- ordered In0.5Ga0.5As0.5Sb0.5 (space group P3m1): LDA mean atomic volume 27.8 Å³ per atom
- chalcopyrite CuInSe2 (space group I-42d): PBEsol mean atomic volume 24.1 Å³ per atom [experimental value: volume = 24.24 Å³/atom (diffraction)]
- YSc2InN4 (space group P4mm): PBEsol mean atomic volume 12.4 Å³ per atom
- ordered Ge1.5Si0.5C (space group P3m1), at 3 GPa: PBE mean atomic volume 14.9 Å³ per atom
- ordered PbS0.5Se0.5 (space group P4/nmm), -1.6% uniaxial strain along [001]: r2SCAN mean atomic volume 27.8 Å³ per atom
- 4H-SiC (space group P63mc), started as P63mc (form 1): rSCAN mean atomic volume 10.3 Å³ per atom [experimental value: SiC (27-layer polytype, R3m): volume = 10.34 Å³/atom (diffraction)]
- ordered Mg0.125Zn0.875O (space group Cm), +2% uniaxial strain along [100]: PBE+D3(BJ) mean atomic volume 12.1 Å³ per atom
- Ti3SrBa2O9 (space group Pmm2): SevenNet-l3i5+D3(BJ) (machine-learned potential) mean atomic volume 12.7 Å³ per atom
- cinnabar (HgS) (space group P3_221), -2.25% biaxial strain in the (10-10) plane: PBEsol+D3(BJ) mean atomic volume 19.6 Å³ per atom [experimental value: unstrained HgS (P3221): volume = 23.55 Å³/atom (diffraction)]
- ordered AlP0.5Sb0.5 (space group P-4m2), -2.4% uniaxial strain along [100]: rev-vdW-DF2 mean atomic volume 24.8 Å³ per atom
- ordered Cu2Sn0.5Si0.5O4 (space group P2/m), -1.5% biaxial strain in the (001) plane: PET-OMat-S (machine-learned potential) mean atomic volume 10.3 Å³ per atom
- Cr2WNbN2 (space group P4/nmm), P4/nmm order with 0% unlike pairs: PBEsol mean atomic volume 10.7 Å³ per atom
- Ti3Mo3Al4 (space group Amm2): PBE mean atomic volume 16.0 Å³ per atom
- ordered Cd0.6Hg0.4S0.4Te0.6 (space group Cm), -1.5% biaxial strain in the (001) plane: PBE+D3(BJ) mean atomic volume 30.9 Å³ per atom
- Cu2Co (space group Fm-3m): PET-OMat-S (machine-learned potential) mean atomic volume 13.8 Å³ per atom
- fluorite MgF2 (space group Fm-3m), -1% uniaxial strain along [110]: PBE mean atomic volume 10.3 Å³ per atom [experimental value: unstrained MgF2 (P42/mnm): volume = 10.73 Å³/atom (diffraction)]
- Mn (space group Fm-3m), at 6 GPa: AM05 (remark: doubtful) mean atomic volume 10.1 Å³ per atom [experimental value: Mn (I-43m) at ambient pressure: volume = 12.20 Å³/atom (diffraction)]
- GaSb (space group I-4m2): r²SCAN+D3(BJ) mean atomic volume 22.9 Å³ per atom
- W3Al (space group Fm-3m): MACE-MPA-0 (machine-learned potential) mean atomic volume 15.7 Å³ per atom
- InBSb2 (space group R3m): PBE mean atomic volume 26.8 Å³ per atom
- MgScGaSnN4 (space group Pm): PW91 mean atomic volume 14.0 Å³ per atom
- Pd2LaSi (space group R-3m): PET-OMat-S (machine-learned potential) mean atomic volume 20.4 Å³ per atom
- SnAuLi2 (space group F-43m), at 6 GPa: PBEsol+D3(BJ) mean atomic volume 14.9 Å³ per atom [experimental value: SnAuLi2 (F-43m) at ambient pressure: volume = 16.68 Å³/atom (diffraction)]
- Ga2Al7P3As6 (space group Cm), -4.5% uniaxial strain along [100]: PET-OMAD-S (machine-learned potential) mean atomic volume 21.5 Å³ per atom
- MoB2 (space group P6_3/mmc): PBEsol mean atomic volume 9.0 Å³ per atom [experimental value: MoB2 (P6/mmm): volume = 8.27 Å³/atom (diffraction)]
- SnCdO2 (space group Cmc2_1): LDA (remark: doubtful: it relaxed to a cell whose proportions differ from the given one's by over 8%) mean atomic volume 14.3 Å³ per atom
- Nb5ZrN6 (space group Cmmm), at 12 GPa: optB88-vdW mean atomic volume 10.8 Å³ per atom
- ordered In0.5Ga0.375Al0.125N (space group P-4), +3% biaxial strain in the (001) plane: PBEsol mean atomic volume 13.4 Å³ per atom
- HfTiGe2Si2 (space group C2), -0.8% uniaxial strain along [001]: PBE mean atomic volume 16.1 Å³ per atom
- B2NP (space group Cm), -1.2% uniaxial strain along [001]: PBE+D3 mean atomic volume 9.7 Å³ per atom
- ZnSiS3 (space group Cc), +3% uniaxial strain along [001]: PBEsol mean atomic volume 20.6 Å³ per atom
- SnTiBa2O6 (space group Pmm2), -2.4% biaxial strain in the (100) plane: MACE-MPA-0 (machine-learned potential) mean atomic volume 13.6 Å³ per atom